Simulation summary

r²SCAN+SOC run on LiScAuSn (space group F-43m) finished: cell volume per atom = 18.4 A^3/atom
r²SCAN+SOC run on cubic perovskite CsHgF3, +2% (001) biaxial strain finished: calculated energy gap = 1.03 eV
PET-OMAD-S+D3(BJ) (machine-learned potential) run on AgInPCl (space group P3m1), +4.5% (10-10) biaxial strain finished: E_strained − E_unstrained = 23.11 meV/atom, half-trace of the in-plane stress tensor (compression negative) = 3.345 GPa
rev-vdW-DF2 run on NaGaSeTe (space group R3m) (remark: doubtful: it includes the strain energy of another functional's geometry) finished: ΔEf = -0.17 eV/atom
HSE06@PBE run on Li2GeO3 (space group Cmc21), -2.4% biaxial strain in the (001) plane, other dimensions held finished: calculated direct band gap = 5.715 eV; vs experiment: unstrained Li2GeO3 (Cmc21): optical gap = 6.0 eV
DFT (LDA) run on ordered GaSb0.75P0.25 (space group P-43m) finished: average DOS within approximately ±0.2 eV of the Fermi level = 0.039 states/eV per atom
DFT (PBEsol) run on TiSnS2Se2, 2D sheet finished: lowest Γ-point phonon frequency excluding acoustic modes (imaginary reported as negative) = 25.75 1/cm
PET-OMAD-S (machine-learned potential) run on AgLi3H8N4 (space group I-4) (remark: without LO-TO splitting) finished: highest optical phonon frequency at Γ = 3375 1/cm
EAM (force field) run on beta-Ti finished: energy relative to fcc = 13.35 meV/atom
r²SCAN+rVV10 run on ε-InSe (space group P-6m2), -1.5% biaxial strain in the (0001) plane finished: calculated energy gap = 0.99 eV; vs experiment: unstrained InSe (P-6m2): band gap = 1.31 eV (4 K, near-band-edge photoluminescence peak)
DFT (PBE) run on Ge2Sc2S2Te3 (space group Cm) finished: ΔEf = -0.78 eV/atom
vdW-DF run on V2WMo (space group Fm-3m) finished: c44 = 45.42 GPa, Poisson's ratio (Voigt–Reuss–Hill average) = 0.373, longitudinal sound velocity vl (polycrystalline) = 5.411 km s⁻¹, S-wave velocity of the polycrystalline material = 2.437 km s⁻¹, Debye temperature derived from elastic moduli = 331.5 K
DFT (PBE) run on MnOsPtGa (space group R3m), +1.5% strain applied along the [0001] axis finished: magnetization M = 0.00 μ_B/atom
MACE-MPA-0+D3(BJ) (machine-learned potential) run on Ca2InSbO6 (space group P4/mmm) (remark: without LO-TO splitting) finished: highest optical phonon frequency at Γ = 789 1/cm
PBEsol+SOC run on beta-Sn, +2% (001) biaxial strain finished: calculated energy gap = 0.00 eV; vs experiment: unstrained Sn (I41/amd): band gap = 0 eV (a metal, no gap)
PET-OMat-S (machine-learned potential) run on VSi (space group Amm2) finished: cell volume per atom = 13.2 A^3/atom